First-principles data

When TiP2O7 (cubic, Pa-3) is measured, the density is 3.106 g/cm³ (x-ray data). We ran r2SCAN+rVV10 on TiP2O7 (P-1) and found that its density is 2.89 g/cm³, its energy above competing phases is 6 meV/atom and its cohesive energy is 5.90 eV/atom. We ran r²SCAN on AlMgO4V (P4122, #91) and found that its bulk modulus is 192 GPa. When a neutral vacancy on the nitrogen sublattice in FeN3V2 (P-6m2, #187) (N-rich limit) is calculated with r²SCAN, the defect formation energy is 0.52 eV. When CsOH·3H2O (P21/c, #14) is calculated with HSE, the computed least direct gap is 6.51 eV. When ordered Cs0.5Rb0.5VF3 (P63/mmc, #194) is calculated with r2SCAN+U, the net moment is 0.00 μB per atom. We ran GGA-PBEsol on the Mg2Mo3N8Ta2 (011) surface (Cmc21, #36) (remark: may be polar) and found that its surface energy is 2.52 J/m². We ran the study of adsorption in HSE06 (starting from r2SCAN's structures) on the (100) surface of Ga3RhO6 (P21/m) and found that its adsorption energy of H2O by HSE06 is -1.13 eV, its adsorption energy of NH3 by HSE06 is -1.74 eV and its adsorption energy of H2O less that of NH3 by HSE06 is 0.61 eV. When C6Cs (P6/mmm, #191) is calculated with r²SCAN, the bulk modulus is 113 GPa. When BiMg2Te5Zn (P3m1, #156) is calculated with rev-vdW-DF2, the net moment is 0.00 μB per atom. We ran r2SCAN+rVV10 on BiSc4IrSb4I30 (P1) and found that its net moment is 0.00 μB per atom. When Ge12N14O3 (Cm, #8) is calculated with r2SCAN+rVV10, the volume is 13.4 Å³ per atom. We ran r²SCAN on NiPd2Ti (Cmcm, #63) and found that its energy of formation is -0.54 eV per atom. We ran r2SCAN+rVV10 on As4Li3O12 (P-1, #2) (remark: the magnetic order is undecided) and found that its largest atomic moment is 0.40 μB, its magnetisation is 0.06 T and its lead of parallel spins over the best other order is 0.0 meV per magnetic atom. We ran r2SCAN+U+rVV10 on the HO5TiV (100) surface (Cc, #9) and found that its surface energy is 0.63 J/m². We ran r²SCAN on the GeHoSn (131) surface (Cmcm, #63) and found that its surface energy is 0.98 J/m². We ran r²SCAN on Rh3Y5 (P4/mmm, #123) and found that its volume is 24.1 Å³ per atom. We ran r²SCAN on BaSc8Sn2Te8 (Cmcm) and found that its computed band gap is 0.00 eV. When Mn15O32Si8 (P1, #1) is calculated with r2SCAN+U, the density is 4.06 g/cm³ and the energy above competing phases is 27 meV/atom. We ran r²SCAN on P3SiW (P-3m1, #164) and found that its shear modulus is 32 GPa and its Young's modulus is 78 GPa. When AlGaS3 (R3m, #160) is calculated with HSE, the computed band gap is 3.13 eV. We ran HSE06, as a correction to r2SCAN+rVV10 on the (102) surface of NaCu3Zn2Sn2Se8 (P-4) (against: TiO2) (remark: from the mean of two faces 0.3 eV apart; a learned potential puts a cut that couldn't be used 0.07 J/m² lower) and found that its ionisation energy by HSE06 is 5.60 eV and its electron affinity by HSE06 is 4.52 eV. When Cs2RbLaF6 (P21/c) is calculated with r²SCAN, the energy of formation is -3.52 eV per atom. When BaCu2S4Ti (P3121, #152) is calculated with r2SCAN+rVV10, the density is 4.23 g/cm³ and the cohesive energy is 4.79 eV/atom. Experiment gives SiTh (Pnma) a volume of 24.08 Å³/atom (diffraction). We ran r2SCAN+rVV10 on SiTh (Cmcm, #63) and found that its volume is 23.9 Å³ per atom.